formula	space group	functional	result	expt.
barium carbide	P6/mmm	r2SCAN	theoretical density 7.185 g/cm^3; c 4.765 Å	BaC2 (tetragonal, I4/mmm): density 3.895 g/cm³ (X-ray)
Sn2SSe	Pmn2_1	rev-vdW-DF2	theoretical density 5.579 g/cm^3; ⟨d_NN⟩ 2.716 Å; lattice parameter along the a axis 4.108 Å; cell parameter along the b axis 11.46 Å; c 4.406 Å; avg. NN distance at the Sn site (3 neighbors) 2.746 Å	-
CdHgO2	P3m1	PBEsol	theoretical density 8.486 g/cm^3; ⟨d_NN⟩ 2.211 Å; lattice parameter along the a axis 3.633 Å; c 11.81 Å; avg. NN distance at the O site (4 neighbors) 2.222 Å	-
body-centered cubic nickel	-	PBEsol	theoretical density 9.293 g/cm^3; ⟨d_NN⟩ 2.388 Å; lattice parameter along the a axis 2.758 Å; avg. NN distance at the Ni site (8 neighbors) 2.388 Å	Ni (Im-3m): a = 2.82 Å (film, 3.5 nm, grazing-angle XRD); Ni (α): density 8.9 g/cm³ (293 K)